Computed values

At the DFT (LDA) level, monoclinic NiAsS3 (space group C2/m) (lattice fixed to that of NiPS3) shows an electronic density of states near the Fermi level (within about 0.2 eV) of 0.748 states/eV per atom.
According to DFT (LDA), monoclinic Cr3Se4 (+1.6% [010] uniaxial strain, lateral dimensions fixed) has an electronic density of states near the Fermi level (within about 0.2 eV) of 0.327 states/eV per atom, a spin polarization near EF of 93.49 % and a largest atomic spin magnetic moment of 3.755 μ_B. When unstrained Cr3Se4 (C2/m) is measured, the ordered moment is 4 μB (for Cr, 4.2 K, Cr I site).
At the DFT (PBEsol) level, sudburyite (palladium monoantimonide) (space group P63/mmc) (biaxial ε∥ = +3%, (10-10) plane) shows an electronic density of states near the Fermi level (within about 0.2 eV) of 0.467 states/eV per atom.
At the DFT (PBEsol) level, CrB-type ZrNi (at 5 gigapascals) shows an electronic density of states near the Fermi level (within about 0.2 eV) of 0.706 states/eV per atom, an average vF of 3.197 10⁵ m/s and a m.p. of 1439 K. In experiments on ZrNi (B33 (CrB type), Cmcm) at ambient pressure, the melting point is 1533 K.
According to AM05, tetragonal TiPdGe (space group P4/nmm) has an electronic density of states near the Fermi level (within about 0.2 eV) of 0.795 states/eV per atom.
At the DFT (PBE) level, delta′-NbN (space group P63/mmc) (at 20 GPa) shows an electronic density of states near the Fermi level (within about 0.2 eV) of 0.190 states/eV per atom, an average vF of 4.902 10⁵ m/s, a directionally averaged bare plasma frequency of 3.542 eV, an ab-plane unscreened plasma frequency of 3.314 eV, a Drude plasma energy ħω_p along the c axis of 3.958 eV and an orientation-averaged ρλ product of 20.55 10⁻¹⁶ Ω m². As measured, NbN (Fm-3m) has a plasma energy of 10.6 eV (film, ellipsometry), a plasma energy of 7.17 eV (film, 295 K, Drude-Lorentz fit to published optical spectra) and a plasma energy of 9.15 eV (film, Drude-Lorentz fit to a published dielectric function).
According to DFT (PBE), rhombohedral Nb3N2 (space group R-3m) has an electronic density of states near the Fermi level (within about 0.2 eV) of 0.451 states/eV per atom.
According to DFT (LDA), ZrNbN2 (space group P-6m2) (+3% biaxial strain in the (0001) plane) has an electronic density of states near the Fermi level (within about 0.2 eV) of 0.476 states/eV per atom, an average vF of 4.175 10⁵ m/s, a strain energy Es of 37.37 meV per atom and an average of the two in-plane principal stresses (tension taken as positive) of 17.19 GPa.
According to DFT (PBE), tetragonal tungsten silicide (space group I4/mmm) (biaxial ε∥ = +2%, (001) plane) has an electronic density of states near the Fermi level (within about 0.2 eV) of 0.091 states/eV per atom, a strain energy Es of 15.87 meV per atom and an average of the two in-plane principal stresses (tension taken as positive) of 9.248 GPa.
At the DFT (PBEsol) level, HfZrNb2N4 (space group Pmm2) (+1% biaxial strain in the (001) plane) shows an electronic density of states near the Fermi level (within about 0.2 eV) of 0.427 states/eV per atom, a strain energy Es of 4.094 meV per atom and an average of the two in-plane principal stresses (tension taken as positive) of 6.093 GPa.
At the RPBE level, trigonal Cu2AgSn2 (space group P3m1) shows an electronic density of states near the Fermi level (within about 0.2 eV) of 0.359 states/eV per atom.
At the DFT (PBE) level, rhombohedral Ga2B3N4As (space group R3m) (biaxial ε∥ = +1.2%, (0001) plane) shows an electronic density of states near the Fermi level (within about 0.2 eV) of 0.127 states/eV per atom.
According to DFT (PBEsol), orthorhombic ordered Ta0.5Nb0.5As0.5P0.5 (space group Pmm2) (uniaxial strain ∥ [010]: -0.8%) (remark: doubtful) has an electronic density of states near the Fermi level (within about 0.2 eV) of 0.144 states/eV per atom.
According to DFT (PBE), TiNbSiGe (space group Pmmm) (+1% uniaxial strain along [001]) has an electronic density of states near the Fermi level (within about 0.2 eV) of 0.549 states/eV per atom.
According to DFT (PBEsol), tetragonal TaTiRu3Co3 (space group P4mm) (biaxial ε∥ = -1%, (001) plane) has an electronic density of states near the Fermi level (within about 0.2 eV) of 1.151 states/eV per atom, a strain energy Es of 2.927 meV per atom and an average of the two in-plane principal stresses (tension taken as positive) of -3.581 GPa.
According to DFT (PBE), rhombohedral Si2CGe (space group R3m) (uniaxial strain ∥ [0001]: +1%) has an electronic density of states near the Fermi level (within about 0.2 eV) of 0.231 states/eV per atom.
At the DFT (PBE) level, orthorhombic PdNiSi2 (space group Pmn21) (biaxial ε∥ = -3%, (100) plane) shows an electronic density of states near the Fermi level (within about 0.2 eV) of 0.242 states/eV per atom, a strain energy Es of 13.16 meV per atom and an average of the two in-plane principal stresses (tension taken as positive) of -4.859 GPa.
According to DFT (LDA), cubic Mo2Al (space group Fm-3m) has an electronic density of states near the Fermi level (within about 0.2 eV) of 1.310 states/eV per atom and an average vF of 3.251 10⁵ m/s.
At the revPBE level, L12 trinickel silicide (at 10 gigapascals) (remark: doubtful) shows an electronic density of states near the Fermi level (within about 0.2 eV) of 0.467 states/eV per atom.
According to DFT (PBE), monoclinic IrCo2Pt (space group C2/m) (biaxially strained by +2% in the (001) plane, cell otherwise fixed) has an electronic density of states near the Fermi level (within about 0.2 eV) of 1.152 states/eV per atom, an average vF of 3.179 10⁵ m/s, a spin polarization near EF of -45.92 % and a largest atomic spin magnetic moment of 1.944 μ_B.
According to DFT (PBE), orthorhombic ScSbSeTe2 (space group Imm2) has an electronic density of states near the Fermi level (within about 0.2 eV) of 0.692 states/eV per atom.
At the WC level, tetragonal BaCu3Ga4 (space group P4/mmm) shows an electronic density of states near the Fermi level (within about 0.2 eV) of 0.451 states/eV per atom.
At the revPBE level, tetragonal Sr2MnNiO6 (space group P4/mmm) shows an electronic density of states near the Fermi level (within about 0.2 eV) of 0.732 states/eV per atom and a largest atomic spin magnetic moment of 2.097 μ_B.
At the DFT (PBE) level, Hg3SeTe2 (space group C222) shows an electronic density of states near the Fermi level (within about 0.2 eV) of 0.044 states/eV per atom.